Computed values

* ordered Ga1.5Al0.5O3 (Cm, #8), neutral Al_{Ga} center (site 3 of 3), 30-atom cell: HSE06@PBE computed widest gap in the density of states around EF 4.328 eV, computed electronic gap between occupied and empty levels 4.328 eV [expt.: Ga1.5Al0.5O3 (alloy, monoclinic beta, C2/m): band gap = 5.15 eV (film, XPS energy loss onset)]
* SiC (Cmc21), under +2% of biaxial strain in the (11-20) plane: hybrid DFT (HSE06) computed widest gap in the density of states around EF 2.954 eV, computed electronic gap between occupied and empty levels 2.954 eV [expt.: unstrained SiC (phase not stated): band gap = 3.26 eV]
* WMoSSe3 (P3m1), V substituting for Mo, 1 in 4: PBE+D3(BJ) (remark: doubtful: the moment doesn't fit the electron count, so bands are partly filled on this k-mesh) computed widest gap in the density of states around EF 0.595 eV, computed electronic gap between occupied and empty levels 0.000 eV
* Pb3ZrTi2O9 (Cm, #8): hybrid DFT (HSE06) computed widest gap in the density of states around EF 3.348 eV, computed electronic gap between occupied and empty levels 3.348 eV